compound & space group & system & method & result & experiment \\
\hline
MnBiVO$_{5}$ & #1 & - & r2SCAN+rVV10 & calculated widest DOS gap near the Fermi level E$_{F}$ 1.954 eV; calculated occupied-unoccupied gap 1.954 eV & MnBiVO5 (P-1): band gap = 1.8 eV (powder, diffuse reflectance) \\
K$_{2}$MgCl$_{2}$I$_{2}$ & #139 & neutral hydrogen interstitial, 35-atom supercell & PBEsol & total magnetization of the cell 1 μB; largest local spin magnetic moment μ$_{spin}$ 0.696 μB & - \\
PbCdBr$_{2}$I$_{2}$ & #12 & - & B3PW91 & calculated widest DOS gap near the Fermi level E$_{F}$ 3.766 eV; calculated occupied-unoccupied gap 3.766 eV & - \\
Sc$_{7}$P$_{3}$ & #186 & neutral scandium interstitial, 40-atom supercell & r2SCAN+rVV10 & DOS within ~0.4 eV of E$_{F}$ 0.849 states/eV per atom & - \\
digallium pentatelluride & #12 & free-standing 2D crystal, layer count 1 & HISS & calculated direct band gap 1.895 eV & Ga2Te5 (I4/m): smallest direct gap = 1.36 eV (film, optical absorption corrected for scattering) \\
Co$_{9}$Se$_{8}$ & #139 & neutral selenium vacancy (5-fold site), 34-atom supercell & rev-vdW-DF2 & DOS within ~0.4 eV of E$_{F}$ 0.767 states/eV per atom; near-E$_{F}$ spin polarization -15.87 %; total magnetization of the cell 4.243 μB; largest local spin magnetic moment μ$_{spin}$ 1.041 μB & - \\
RbCl$_{2}$F & #8 & (010) slab, 11.5 Å thick film & PBEsol & surface energy σ 0.11 J m-2 & - \\
Sc$_{3}$RuAl$_{2}$ & #123 & iron substituting for ruthenium, sublattice concentration 1/4 & PBEsol & substitution energy 1.04 eV & - \\